{"formula": "Li2Be2CTe", "sg": "P4mm", "case": "at 20 GPa", "xc": "DFT (LDA)", "density of states within about 0.2 eV of the Fermi level [states/eV per atom]": 0.181}
{"formula": "Na3BS3", "sg": "#15", "case": "+1.5% shear, axes [001] and [010]", "xc": "SevenNet-0 (machine-learned potential)", "energy relative to the unstrained cell [meV/atom]": 0.108, "shear stress [GPa]": 0.108}
{"formula": "InS", "sg": "#187", "case": "+3% equibiaxial strain in (0001)", "observed": "unstrained InS (Pnnm): density = 5.18 g/cm³", "xc": "PBE+D3(BJ)", "lattice constant a [Å]": 3.987, "lattice constant c [Å]": 15.61, "density [g/cm³]": 4.540, "mean distance to the nearest neighbour [Å]": 2.556, "shortest distance from In to its first shell of neighbours [Å]": 2.556, "longest distance from In to its first shell of neighbours [Å]": 2.793}
{"formula": "cubic ScPb2TaO6", "xc": "PET-OMat-S (machine-learned potential)", "volume [Å³ per atom]": 13.8}
{"formula": "Co", "sg": "#225", "observed": "Young's modulus = 199.7 GPa (β (fcc), 298 K), C11 = 225 GPa (298 K), C12 = 160 GPa (298 K), C44 = 92 GPa (298 K), Poisson's ratio = 0.337 (β (fcc), 298 K); Co (P63/mmc): shear modulus = 75 GPa", "xc": "CHGNet 0.3.0 (machine-learned potential)", "shear modulus (Hill average) [GPa]": 45.80, "Young's modulus (Hill average) [GPa]": 122.0, "elastic constant C11 [GPa]": 146.2, "elastic constant C12 [GPa]": 108.3, "elastic constant C44 [GPa]": 81.53, "Poisson's ratio (Hill average)": 0.332}
{"formula": "LiMnSeTe", "sg": "#8", "case": "+3% axial strain in the [100] direction", "xc": "LAK", "density of states within about 0.4 eV of the Fermi level [states/eV per atom]": 0.133, "largest spin moment on one atom [μB]": 4.196}
{"formula": "HfSnTe4", "case": "2D sheet", "xc": "RPBE", "work function [eV]": 4.74}
{"formula": "Hf3Ge3N8", "sg": "#146", "xc": "BLYP", "hole mass (harmonic mean over directions) [m_e]": 1.419}